CaY2Ge4O12 (P4/nbm, tetragonal), (201) surface plane / r²SCAN+rVV10 (remark: may be polar) / surface energy per unit area 1.49 J/m^2
LaMnSbO6 (P312, trigonal) / r²SCAN, from the elastic constants / longitudinal elastic wave velocity of the polycrystalline aggregate 6.36 km s⁻¹ / vt (polycrystal) 3.25 km s⁻¹ / elastic Debye temperature 453 K
Sc6CN2 (C2/m, monoclinic), element: Sc / r²SCAN, harmonic / square root of the one-axis MSD of scandium atoms at 298 K calculated with the r²SCAN functional 0.069 Å
ZnSiP2 (P-4m2), (210) surface / r²SCAN / surface energy per unit area 1.00 J/m^2
Y6CN2 (C2/m, monoclinic) / r²SCAN / r2SCAN square-wire resistivity ρ (w = 8 nm, T = 300 K, any SOC correction included) 46.9 micro-ohm cm / r2SCAN Drude scattering time τ of electrons at 300 K, including any SOC correction 12.8 fs / r2SCAN Ziman electron-phonon resistivity at 77 K, SOC-corrected where applicable 5.69 micro-ohm cm / unscreened free-carrier plasma energy (r2SCAN meta-GGA, any SOC correction included) 2.77 eV / temperature coefficient of the phonon-limited resistivity at 300 K 0.398 % per K / resistivity anisotropy ρ_max/ρ_min (r2SCAN, with any spin-orbit correction) 4.75
Ba2NiRuO6 (P-3m1, trigonal) / r²SCAN / shear modulus 64 GPa / E 166 GPa
MgZn2Te3 (Imm2, orthorhombic) / r²SCAN+rVV10 / r2SCAN-BTE κl ∥ a at 300 K 14.38 W/mK / b-axis lattice thermal conductivity at 300 K from the Boltzmann transport equation with r2SCAN 12.91 W/mK / lattice thermal conductivity along the c axis at 300 K (BTE, r2SCAN) 12.90 W/mK / phonon MFP at 50% of cumulative κL at 300 K from the Boltzmann transport equation with r2SCAN 378.0 nm / r2SCAN-BTE orientationally averaged lattice thermal conductivity at 300 K in the isotopically pure limit 13.83 W/mK / r2SCAN BTE 4ph share of heat-carrying phonon scattering at T = 300 K 20.7 %
MgZr5N6 (C2/m, monoclinic) / r²SCAN+rVV10, for the best-conducting or the mean polarisation / lowest plasmon energy for the most conductive or the average polarisation 2.74 eV
Th3IrTe2 (C2/m, monoclinic) / r²SCAN+rVV10 / average surface energy of the equilibrium crystal shape 1.08 J/m^2 / Wulff area fraction of the main facet family 35 % / equilibrium crystal shape (ECS) flatness 1.13 / elongation of the equilibrium morphology 1.01 / Wulff crystal sphericity 0.92 / formation energy of a 5 nm nanoparticle -1.018 eV/atom
Mg2TeSe (R3m, rhombohedral) / r²SCAN / density 3.54 g/cm3 / energy relative to competing phases 30 meV/atom / cohesive energy Ec 3.29 eV/atom
Cs2HfO3 (Cmcm, orthorhombic), (100) surface plane / r²SCAN / surface energy per unit area 0.34 J/m^2
Na3NbO4 (C2/m, monoclinic) / HSE / lattice thermal conductivity κa at 300 K (Boltzmann transport, HSE06 hybrid functional) 1.74 W/mK / κ_lat along the b axis at 300 K from the phonon Boltzmann equation in HSE06 1.36 W/mK / lattice part of the thermal conductivity parallel to c at 300 K (Boltzmann transport theory, HSE06 hybrid DFT) 1.76 W/mK / Λ50 at 300 K (phonon BTE, HSE06) 13.8 nm / average isotopically pure lattice thermal conductivity at 300 K (BTE, HSE06) 1.59 W/mK / Γ_4ph/Γ_total of heat-carrying modes (300 K, BTE, HSE06) 17.7 %
β-GaO(OH) (Pmn21) / perturbation theory (r²SCAN) / ε_inf specified in the AMSET settings 3.6
Nd2Co2In (Cmmm) / r²SCAN+DMFT at 600 K with a fixed double counting, paramagnetic, from the conductivity under 0.5 eV / plasma energy ħω_p from σ1(ω) below 0.5 eV in dynamical mean-field theory 4.11 eV
Ag2CuAsS4 (I-4, tetragonal) / r²SCAN / density 4.77 g/cm3 / energy relative to competing phases 13 meV/atom / cohesive energy Ec 3.23 eV/atom
Tl2CdSnTe4 (I-42m, tetragonal) / r²SCAN / incompressibility 23 GPa
AgZnGaS3 (C222) / r²SCAN / density 4.51 g/cm3 / energy relative to competing phases 34 meV/atom / cohesive energy Ec 3.37 eV/atom
Li2MgCdP2 (P-4m2, tetragonal) / r²SCAN / r2SCAN-BTE κl ∥ a at 300 K 4.05 W/mK / b-axis lattice thermal conductivity at 300 K from the Boltzmann transport equation with r2SCAN 4.05 W/mK / lattice thermal conductivity along the c axis at 300 K (BTE, r2SCAN) 3.23 W/mK / phonon MFP at 50% of cumulative κL at 300 K from the Boltzmann transport equation with r2SCAN 46.3 nm / r2SCAN-BTE orientationally averaged lattice thermal conductivity at 300 K in the isotopically pure limit 3.85 W/mK / r2SCAN BTE 4ph share of heat-carrying phonon scattering at T = 300 K 5.1 %
natroxalate (Na2C2O4) / r²SCAN+rVV10 / formation energy per atom -1.69 eV/atom [observed: formation enthalpy = -1323 kJ/mol (powder, 298.15 K, solution calorimetry)]
Cu3Mo2O8(OH)2 (P-1, triclinic) / r²SCAN / energy separation from the first inflection point to the first maximum 1.4 eV
PbMnO(BO3) (Pnma, orthorhombic) / HSE / calculated energy gap 2.35 eV
Ag2HgSiTeS3 (Cm), (010) surface / r²SCAN+rVV10 / surface energy per unit area 0.46 J/m^2
Sc2CoCuSn2 (P3m1), (0001) surface, no spin / GGA-PBEsol / surface energy per unit area 1.27 J/m^2
LiNd2S3 (C2/m, monoclinic), (10-1) surface plane / r²SCAN / surface energy per unit area 0.54 J/m^2